Benchmark for TlCu5V3O13 (P-1)

### Volume
| source | value | notes |
|---|---|---|
| r2SCAN+U | 12.18 Å³/atom | calculated |
| r²SCAN | 12.1 Å³/atom | calculated |
| measured | 12.24 Å³/atom | diffraction |